Computed values

orthorhombic BiPO4(001) surface (Cmcm, No. 63), 7.2 Å thick layer | HSE06@PBE | ionization potential 8.30 eV
trigonal Ga3PAsSb(11-20) surface (P3m1, No. 156), 8.0 Å thick layer | DFT-PBE | ionization potential 4.76 eV
InAlN2 (R-3m) | r2SCAN+D4 | calculated electronic band gap 2.57 eV [measured: Al0.5In0.5N (alloy, wurtzite, P63mc): optical gap 2.56 eV (film, sputtered on sapphire, degenerate n-type 10^20-10^21 cm-3, Burstein-Moss shifted)]
trigonal Si3Ge2Sn(11-20) surface (P3m1, No. 156), H-passivated thin film, t = 4.0 Å | DFT-PBEsol | EA 3.06 eV
rhombohedral AlScY2O6 (R-3, No. 148) | DFT-PBE | elastic Debye temperature θ_D 578.5 K
rhombohedral GaAuSTe(11-20) surface (R3m, No. 160), 8.5 Å thick layer | WC | calculated electronic band gap 1.11 eV
orthorhombic Al6Ni3CoRu2 (Cmmm, No. 65) | r2SCAN+rVV10 | electronic DOS in a window of about ±0.4 eV centered on the Fermi energy 0.375 states/eV per atom
monoclinic ordered Ga0.5Al1.5BN3 (Cm, No. 8), neutral V_Al (site 2 of 3), 36-atom simulation cell, with respect to the elemental phases | PET-OMat-S (machine-learned potential) | E_f 7.80 eV
cubic AlRu2Nb (Fm-3m, No. 225) | DFT (r2SCAN) | lattice constant a 6.156 Å [measured: a = 6.15 Å (295 K, powder X-ray diffraction)]
rhombohedral HfCaO2F2(11-20) surface (R3m, No. 160), 3.7 Å thick layer | HSE06@PBE | ionization potential 7.42 eV
Cr2I3Br3, sheet | RPBE+U (remark: doubtful) | ionization potential 6.37 eV
Mg5ZnO6 (C2/m), (100) surface, 19.2 Å film | rigid-ion Morse (force field) | surface energy σ 1.10 J m-2
orthorhombic TiTa2C3(001) surface (Immm, No. 71), 9.3 Å thick layer | DFT (LDA) | work function 4.38 eV
hexagonal BN (P-6m2, No. 187), isolated sheet, N = 2 layers | r2SCAN+rVV10 | average electron effective mass 0.48 m₀
monoclinic ordered W0.25Mo0.75Se1.5Te0.5 (Pm, No. 6) | PBE+D3(BJ) (remark: doubtful) | average electron effective mass 0.49 m₀
cubic ordered Al0.25In0.75N (Pm-3m, No. 221) | DFT-PBEsol | cell volume per atom 11.6 A^3/atom
trigonal In2Li(0001) surface (P-3m1, No. 164), 14.4 Å thick layer | PBE+D3(BJ) (remark: doubtful: the k-mesh, or the interpolation on it, may be too coarse) | work function 4.20 eV
rhombohedral BiLi5 (R32, No. 155) | DFT-PBE | lattice constant a 5.238 Å | c 14.93 Å
tetragonal Zr2CN(110) surface (P4/mmm, No. 123), 7.0 Å thick layer | DFT-PBE | surface energy σ 1.44 J m-2
Li2PdO2 (Immm), N substituting for O, 10% N | DFT (LDA) | total magnetization of the cell 0.999 μB | maximum atom-resolved spin moment 0.332 μB
seifertite (SiO2) (Pbcn) | DFT (r2SCAN) | cell volume per atom 7.7 A^3/atom [measured: SiO2 (P3221): volume 12.57 Å³/atom (diffraction)]
trigonal V3NbTa2N6 (P31m, No. 157) | DFT (LDA) | electronic DOS in a window of about ±0.4 eV centered on the Fermi energy 0.520 states/eV per atom | mixing enthalpy with respect to P3m1 NbVN2 and P3m1 TaVN2 -0.782 meV atom⁻¹
triclinic ordered Mg0.4Cd0.4Zn0.2S0.6Se0.4 (P1, No. 1) | DFT-PBE | calculated electronic band gap 1.56 eV
GeSb2Te4 (R3m), neutral Te vacancy (next to 3 Sb), 28-atom cell | rev-vdW-DF2 | average outward breathing displacement of the defect's nearest neighbours -0.112 Å | largest host-atom relaxation distance 0.177 Å